Calculated properties

GGA-PBEsol gives the Ru-Ni-Al compound RuNi<sub>2</sub>Al<sub>6</sub> in P-3m1 a volume of 15 Å³ per atom.
GGA-PBEsol predicts that NbMo2Se4 in C2/m (+3% uniaxial strain along [001]) has a volume of 18 Å³ per atom.
LDA predicts that the gallium aluminum phosphide Ga<sub>4</sub>AlP<sub>5</sub> in R3m (biaxially strained by -2.25% in the (0001) plane) has a volume of 19 Å³ per atom.
r²SCAN predicts that TiTaGe<sub>2</sub>Si<sub>2</sub> in F222 has a volume of 15 Å³ per atom.
GGA-PBEsol gives In2AlP2As in P3m1 (at 6 GPa) a volume of 23 Å³ per atom.
GGA-PBEsol predicts that the Ba-Pt compound BaPt<sub>5</sub> in P6/mmm has a volume of 19 Å³ per atom.
r²SCAN predicts that In<sub>2</sub>TeO in R-3m has a volume of 21 Å³ per atom.
CHGNet 0.3.0 (machine-learned potential) predicts that CuAu-ordered InGaSb<sub>2</sub> (biaxially strained by +1% in the (001) plane) has a volume of 33 Å³ per atom.
MACE-MPA-0 (machine-learned potential) predicts that the lanthanum scandium aluminum oxide La<sub>2</sub>ScAlO<sub>6</sub> in P4/mmm (under 4 GPa pressure) has a volume of 12 Å³ per atom.
MACE-MPA-0 (machine-learned potential) predicts that T2-Mo<sub>5</sub>B<sub>2</sub>Si (biaxially strained by +2.4% in the (001) plane) has a volume of 13 Å³ per atom. Experimentally, unstrained Mo5B2Si (I4/mcm) has a volume of 12.46 Å³/atom (diffraction).
optB88-vdW predicts that the tungsten molybdenum telluride WMo<sub>3</sub>Te<sub>8</sub> in Imm2 (under 1.5 GPa pressure) has a volume of 26 Å³ per atom.
LDA predicts that the Co-Ga compound CoGa<sub>4</sub> in Im-3m has a volume of 16 Å³ per atom.